First-principles data

Task: estimate the HSE06 result for BaAl2O(BO3)2 [R32, #155].
Answer: calculated band gap 6.34 eV
As measured, it has an optical gap of 6.19 eV.

Task: estimate the r2SCAN+rVV10 result for Ba6Rh2Ag [C2/m].
Answer: mass density 4.82 g/cc, formation energy with respect to competing phases 21 meV atom⁻¹, crystal binding energy relative to isolated atoms 3.31 eV atom⁻¹ and total density of states (TDOS) at EF 0.54 per eV per atom

Task: estimate the r2SCAN result for Hf2(CN2)N2 [P-3m1].
Answer: largest eigenvalue of κ_lat (r2SCAN, phonon BTE, T = 300 K) 3.76 W/(m K)

Task: estimate the r2SCAN result for Sc2PtSn [Fm-3m, #225].
Answer: mass density 8.35 g/cc, formation energy with respect to competing phases 170 meV atom⁻¹, crystal binding energy relative to isolated atoms 5.12 eV atom⁻¹ and total density of states (TDOS) at EF 0.57 per eV per atom